1. Mg2AsSbO6 [R-3]: PBEsol hole eff. mass (directional harmonic avg.) 1.256 mₑ, VRH shear modulus G 75.05 GPa, VRH-averaged elastic modulus E 190.7 GPa, single-crystal elastic constant C11 284.2 GPa, single-crystal elastic constant C12 99.27 GPa
2. ordered Ba₂Zn₀.₅Cd₀.₅ [Cmmm], ε_biax = -1.5% in the (001) plane: optB86b-vdW D(E) averaged from about 0.2 eV below to about 0.2 eV above E_F 1.079 states/eV per atom
3. Cs₃La₃Te₂S₄ [P1]: PBEsol low-frequency dielectric constant 14.3
4. NaAlS₂ [I4̄m2]: PET-MAD-S 1.6 (machine-learned potential) cell volume per atom 20.2 Å3/atom
5. CuTaN2 [R-3m]: SevenNet-0 (machine-learned potential) cell volume per atom 10.8 Å3/atom [experiment: volume 12.38 Å³/atom (293 K, diffraction)]
6. CaPbHfZrO6 [Cm]: LDA (remark: doubtful: the cell and its end members may not have kept one structure) ΔH_mix relative to CaPbHf₂O₆ (Imm2) and CaPbZr₂O₆ (Imm2) 0.362 meV atom⁻¹
7. CsRbBi2F8 [C2]: SevenNet-l3i5+D3(BJ) (machine-learned potential) (remark: without LO-TO splitting) maximum zone-center phonon frequency (no LO-TO splitting) 426 1/cm
8. MoNi₂ [P6/mmm]: PBEsol (remark: without LO-TO splitting) maximum zone-center phonon frequency (no LO-TO splitting) 319 1/cm
9. LiBiS₂ [R3̄m]: PBEsol on HSE06 bands with spin–orbit coupling isotropically averaged electron mobility μ_e at 300 K 66.99 cm2/V·s, μ_e,ab (300 K) 89.71 cm2/V·s, c-axis electron mobility μ_n (300 K) 21.55 cm2/V·s, μ_n (∥ strain plane, avg., 300 K) 89.71 cm2/V·s, out-of-plane electron mobility at 300 K under in-plane strain 21.55 cm2/V·s
10. Sr2Mg2Pd2SnGe3 [C2]: PBEsol cell volume per atom 21.4 Å3/atom
11. CaIn2Sb [C2/m]: r2SCAN D(E) averaged from about 0.4 eV below to about 0.4 eV above E_F 0.397 states/eV per atom
12. Ge5Si3 [P-4m2]: HSE06 calculated bandgap energy 0.94 eV
13. titanium nickelide [Pnma]: HSE06 cell volume per atom 13.3 Å3/atom [experiment: TiNi (P21/m): volume 13.64 Å³/atom (diffraction)]
14. TiMo₃N₄ [P6̄m2]: r2SCAN D(E) averaged from about 0.2 eV below to about 0.2 eV above E_F 0.426 states/eV per atom
15. Na₂AuH₅ [I4mm]: PET-OMAD-S (machine-learned potential) enthalpy of formation -0.15 eV per atom
16. Ca₄Sn₂SeS₇ [Pm]: r²SCAN+SOC enthalpy of formation -1.60 eV per atom
17. cubic dimagnesium silicide: rSCAN calculated E_g (direct) 2.469 eV [experiment: smallest direct gap 2.17 eV (roughly, at 77 K, by reflectivity)]
18. KNaTl₂I₄ [P2/m]: r2SCAN hole eff. mass (directional harmonic avg.) 0.805 mₑ
19. TiVI₆ [P3̄1m]: LDA (remark: not the ground state) total magnetic moment per atom 0.32 μB per atom
20. ordered Cd₀.₅Zn₀.₅O [P3m1]: r2SCAN min. optical phonon freq. at Γ (imag. as negative) 25.08 1/cm, average lattice thermal conductivity at 300 K 5.849 W/m-K, κ_lat ⊥ c at 300 K 7.366 W/m-K, average κ_L at 300 K (isotopically pure) 6.015 W/m-K
21. Na₂LaScSeS₃ [Pm]: HSE06 calculated E_g (direct) 2.844 eV
22. RbLaSeTe [R3m]: HSE06 cell volume per atom 37.6 Å3/atom
23. ordered Sn₀.₇₅Ge₀.₂₅S₂ [P1]: r2SCAN enthalpy of formation -0.35 eV per atom
24. VH₄O₂BrCl [Cm]: PBEsol+SOC (remark: not the ground state; doubtful: the cell and its end members may not have kept one structure) ΔH_mix relative to VH₄O₂Cl₂ (C2/m) and VH₄O₂Br₂ (C2/m) 2.812 meV atom⁻¹
25. MnHfCl₆ [R3̄]: PBEsol enthalpy of formation -1.55 eV per atom
26. BaPb₃S₄ [Cmmm], +1.6% [010] uniaxial strain, lateral dimensions fixed: PBEsol calculated bandgap energy 0.81 eV
27. AuGaSe₂ [C2]: HSE06 calculated E_g (direct) 2.602 eV
28. Ba₂ZrSnO₆ [Fm3̄m]: vdW-DF3-opt1 (remark: doubtful: the cell and its end members may not have kept one structure) ΔH_mix relative to BaSnO₃ (Pm3̄m) and BaZrO₃ (Pm3̄m) -29.41 meV atom⁻¹
29. Cd₂Mg₃S₂Te₃ [R3m]: PBEsol (remark: without LO-TO splitting) maximum zone-center phonon frequency (no LO-TO splitting) 302 1/cm
30. Bi₃SbO₂Te₄ [Cm], lattice parameters set to Bi₃SbO₂Se₄ values: r²SCAN+D3(BJ)-ATM (remark: doubtful) average high-frequency dielectric constant 20.75, n_∞ (orientational average) 4.556
31. K₂PbSe₂ [P3̄m1]: HSE06 cell volume per atom 33.4 Å3/atom
32. HfPtSe₂Te₂ [C2/m]: vdW-DF2 cell volume per atom 29.4 Å3/atom